Simulation summary

Crystal, Symmetry, Case, Functional, Remark, Result, measured
Fe3Ir4Ga, P-3m1, -, r²SCAN, -, mean atomic volume 14 Å3/atom, -
beryllium cobalt fluoride (BeCoF4), I-4, "double counting: following, kelvin: 600", PBEsol+DMFT at 600 K, -, "DMFT magnetic-ion character of the band-edge states (lesser of the two edge values, 0 if there is no gap or a broad band defines it) 89 %; average long-lived magnetic moment of the Co atoms from DMFT 2.9 Bohr magnetons", -
cobalt technetium chloride (CoTcCl5), C2/m, -, r²SCAN+U+rVV10, -, mean atomic volume 22 Å3/atom, -
PbFCl-type BiOBr, -, -, r²SCAN, -, ε_∞ (r2SCAN) 5.93, -
Ca4MnO5, R-3m, -, r²SCAN+U, -, crystal density 3.73 g/cm3, -
Mg13TlPb5, P3m1, -, r²SCAN, -, formation energy per atom -0.1 eV per atom, -
La-Au-Zn-Sn compound La2Au2ZnSn, Pmc21, -, r²SCAN, -, formation energy per atom -0.8 eV per atom, -
rosiaite-type MnSb2O6, -, -, HSE06, -, calculated E_g^dir 2.87 eV, "MnSb2O6 (P321): band gap 1.78 eV (nanostructure, photoacoustic spectroscopy)"
strontium indium tantalum oxide (Sr2InTaO6), Fm-3m, -, r²SCAN, -, B_0 166 GPa, -
calcium nickel nitride (Ca2NiN2), I4/mmm, -, PBE, -, maximum local magnetic moment 0.95 Bohr magnetons; saturation magnetisation μ_0M_s 0.00 T; energy of the lowest non-ferromagnetic order relative to the ferromagnetic state -80 meV per magnetic atom, -
MnB2O4, Ama2, -, r²SCAN+U, -, crystal density 3.95 g/cm3; E_compound − E_competing phases 72 meV atom⁻¹, -
AgSbS2, C2, -, r²SCAN+rVV10, -, crystal density 5.44 g/cm3; E_compound − E_competing phases 48 meV atom⁻¹; cohesive energy 3.24 eV per atom, "AgSbS2 (miargyrite, C2/c): density 5.25 g/cm³ (specific gravity of mineral)"
TeSe2, R-3m, -, r²SCAN+rVV10, -, calculated band gap 0.2 eV, -
La-Ni-Sn compound LaNiSn, P213, -, r²SCAN, -, formation energy per atom -0.6 eV per atom, -
LiScTiO4, Imma, -, HSE06, -, calculated E_g^dir 4.17 eV, -
K2Na2SiSe4, P-4, -, HSE06, -, calculated band gap 3.1 eV, -
cesium tin oxide (Cs2Sn2O3), R-3m, -, PBE, -, formation energy per atom -1.4 eV per atom, -
lutetium chloride (LuCl3), Immm, -, PBE, -, magnetic moment per atom 0.0 μB per atom, -
niobium cobalt aluminum silicide (Nb2Co4AlSi), P4/mmm, -, r²SCAN, -, mean atomic volume 13 Å3/atom, -
Sc-Ni-Ga compound Sc2NiGa8, P4/mmm, -, r²SCAN, -, B_0 93 GPa, -
Heusler Ru2NbGa, -, -, PBE, -, mean atomic volume 15 Å3/atom, -
crocoite (PbCrO4), -, -, r²SCAN, -, magnetic moment per atom 0.0 μB per atom, -
potassium chromium silver phosphide (K4CrAgP3), P21/m, -, r²SCAN+rVV10, -, magnetic moment per atom 0.0 μB per atom, -
Tm6PtSi2, P-62m, -, r²SCAN, 4f moments left out, maximum local magnetic moment 0.17 Bohr magnetons; saturation magnetisation μ_0M_s 0.14 T; abs(P(E_F)) 82 %; energy of the lowest non-ferromagnetic order relative to the ferromagnetic state 29.3 meV per magnetic atom, -
Y-Mg-Mn compound YMgMn4, F-43m, -, r²SCAN, -, magnetic moment per atom 0.0 μB per atom, -
RuReCl6, Pnnm, -, r²SCAN+rVV10, -, crystal density 4.47 g/cm3; E_compound − E_competing phases 52 meV atom⁻¹; cohesive energy 3.64 eV per atom, -
Os-Ta-Ga compound Os2TaGa, Fm-3m, -, PBE, -, magnetic moment per atom 0.0 μB per atom, -
KTeF7, Cmcm, -, r²SCAN, -, formation energy per atom -2.3 eV per atom, -
vanadium iron boride (VFe2B2), Pmmn, -, PBE, -, calculated band gap 0.0 eV, -
Rb2CdSnO4, I-4, -, DD-r²SCANH with spin-orbit coupling, -, excess of the smallest direct bandgap over the fundamental bandgap at the DD-r2SCANH level 0.00 eV, -
beryllium tungsten oxide (BeWO4), F-43m, -, HSE06, -, mean atomic volume 20 Å3/atom, -
Gd-In-Sn compound Gd2InSn, I4/mmm, -, r²SCAN, -, formation energy per atom -0.7 eV per atom, -